compound & symmetry & system & experiment & theory & remark & result \\
\hline
Sn$_3$Si$_2$Ge & I$\bar{4}$m2 & - & - & GFN1-xTB (tight binding) & - & V/N 27.7 Å3/atom \\
NaPb$_2$LaTi$_4$O$_{12}$ & P$\bar{4}$2m & - & - & GGA-PBE & - & average electron effective mass 0.69 mₑ \\
Fe$_5$Rh$_2$Pd$_3$ & P4/mmm & - & - & GGA-PBEsol & - & DOS within ~0.4 eV of E$_F$ 1.051 states/eV per atom; spin polarization around the Fermi energy -30.15 %; maximum local spin moment 2.992 Bohr magnetons \\
PtPdGeSi & Pmn2$_1$ & - & - & GGA-PBEsol & - & unit-cell edge length a 3.579 Å; unit-cell edge length b 5.686 Å; cell parameter along the c axis 6.058 Å; calculated density 10.84 g/cm³; average nearest-neighbor distance ⟨d$_{NN}$⟩ 2.450 Å; shortest nearest-neighbor distance 2.421 Å \\
ZrSnS$_2$Se$_2$ & P3m1 & Ga$_{Sn}$, 1 of 4 replaced & - & PBE+D3(BJ) & doubtful & total magnetic moment per cell 0.156 Bohr magnetons; maximum local spin moment 0.023 Bohr magnetons \\
LaFePtSi$_2$ & I$\bar{4}$m2 & - & - & MACE-MPA-0 (machine-learned potential) & - & frequency of the lowest Γ-point optical mode (negative values denote imaginary frequencies) 103.5 cm-1 \\
GaAlNAs & P3m1 & (11$\bar{2}$0) surface plane, 3.5 Å thick film & - & GGA-PBEsol & - & average nearest-neighbor distance ⟨d$_{NN}$⟩ 1.957 Å; film thickness (nucleus to nucleus) 2.948 Å; shortest nearest-neighbor distance 1.788 Å \\
Hf$_3$SeS$_5$ & P31m & nanosheet, 1 layer thick & - & PET-OMAD-S+D3(BJ) (machine-learned potential) & - & cleaving energy 0.65 J/m² \\
Cd$_2$ZnTe$_3$ & C2 & - & - & PET-MAD-S 1.6+D3(BJ) (machine-learned potential) & - & modulus of rigidity (Hill average) 15.87 GPa; aggregate Young's modulus Y (VRH) 42.36 GPa; Poisson's ratio from the Hill-averaged bulk and shear moduli 0.335; aggregate compressional wave velocity V$_P$ 3.322 km/s; aggregate shear-wave velocity V$_S$ 1.655 km/s; θ$_D$ from elastic constants 173.9 K \\
In$_4$AlP$_5$ & R3m & Zn$_{In}$ (site 2 of 4), Zn doping level: 25% & Al0.2In0.8P (P63mc): band gap 1.8 eV (nanostructure, 300 K, broad cathodoluminescence peak assigned to the shell) & GGA-PBE & - & calculated largest energy gap near the Fermi level 0.760 eV; calculated energy gap between occupied and unoccupied states 0.000 eV \\
InGaSe$_2$ & P3m1 & - & - & r²SCAN+D3(BJ) & - & V/N 26.9 Å3/atom \\
NaLiAu$_2$Ge$_2$ & Imm2 & neutral V$_{Au}$, supercell size: 24 atoms, reference: pure elements & - & GGA-PBE & doubtful: it includes the strain energy of another functional's geometry & ΔE$_f$ 1.16 eV \\
HfZrN$_2$ & C2/m & - & - & BLYP & doubtful: it includes the strain energy of another functional's geometry & formation energy -1.66 eV atom⁻¹ \\
LuAuSn & - & (110)-cut slab, thickness ≈ 7 Å, Li substituted for the outermost Au & - & GGA-PBE & - & average nearest-neighbor distance ⟨d$_{NN}$⟩ 2.791 Å; thickness d from the bottommost to the topmost atom 7.113 Å; substituent–host NN distance in the slab 2.662 Å \\
hcp Li & P6$_3$/mmc & - & - & GGA-PBE & - & ρλ along the c-axis 9.506 10⁻¹⁶ Ω m² \\
In2GaAlAs4 & R3m & neutral In vacancy (site 2 of 2), 32-atom cell & - & MS2 & - & calculated largest energy gap near the Fermi level 0.219 eV; calculated energy gap between occupied and unoccupied states 0.000 eV \\
wurtzite CdTe & P63mc & (10-10) surface, 12.1 Å film & CdTe (P63mc): band gap 1.47 eV (film, UV-Vis absorption) & HSE06@PBE & - & calculated band gap 1.82 eV \\
Hf$_3$Ti$_2$N$_5$ & C2/m & - & - & GGA-PBE & without LO-TO splitting & maximum zone-center phonon frequency (no LO-TO splitting) 567 cm-1 \\
Ag3Cd & P63/mmc & (0001) surface, 4.8 Å film & - & revPBE & doubtful: it includes the strain energy of another functional's geometry & E$_{surf}$ 0.44 J/m² \\
pyrite-type PdSe$_2$ & - & (010) surface plane, 12.5 Å thick film & - & r²SCAN & doubtful: it includes the strain energy of another functional's geometry & E$_{surf}$ 0.07 J/m² \\
LiY$_3$S$_3$TeSe & P$\bar{6}$ & - & - & GGA-PBEsol & doubtful & average electron effective mass 0.57 mₑ \\
lacunar spinel GaTa$_4$Se$_8$ & - & - & a = 10.358 Å (293 K, diffraction) & GGA-PBEsol & - & unit-cell edge length a 10.34 Å; calculated density 8.559 g/cm³; average nearest-neighbor distance ⟨d$_{NN}$⟩ 2.490 Å; shortest nearest-neighbor distance 2.434 Å \\
Sn$_2$S$_3$Se & Cm & nanosheet, 3 ML & - & r²SCAN+D3(BJ) & doubtful & electron affinity (EA) 5.10 eV \\
GaAl5Sb4As2 & Pm & - & - & LAK & doubtful: it includes the strain energy of another functional's geometry & formation energy -0.33 eV atom⁻¹ \\
rhombohedral Bi$_2$Se$_3$ & R$\bar{3}$m & - & band gap 0.28 eV (tetradymite type) & DFT-LDA & doubtful: the gap is so narrow that the bands may be crossed or inverted & calculated direct band gap 0.018 eV \\
TaNb2C3 & Immm & (010) surface, 8.9 Å film & - & GGA-PBEsol & - & calculated band gap 0.00 eV \\
CoNi2Al3 & P21/m & (010) surface, 8.0 Å film & - & DFT-LDA & doubtful: it includes the strain energy of another functional's geometry & E$_{surf}$ 2.10 J/m² \\
RuIr$_2$NiSi$_8$ & Cmmm & Ga$_{Ir}$, 1 of 4 replaced & - & PET-OMAD-S (machine-learned potential) & - & substitutional energy 2.56 eV \\
ZnSn$_3$O$_4$ & - & nanosheet & - & GGA-PBE & doubtful & electron affinity (EA) 2.74 eV \\
HfSSe & P3m1 & nanosheet, 3 ML & - & HSE06@PBE & - & calculated direct band gap 2.523 eV \\
In$_4$AlGaAs$_6$ & Cm & - & - & r²SCAN & doubtful: it includes the strain energy of another functional's geometry & formation energy referenced to the Imm2 phases of In$_2$GaAs$_3$ and In$_2$AlAs$_3$ 0.499 meV per atom \\
TiMo$_7$N$_8$ & P3m1 & - & - & GGA-PBEsol & - & unit-cell edge length a 5.674 Å; cell parameter along the c axis 5.602 Å \\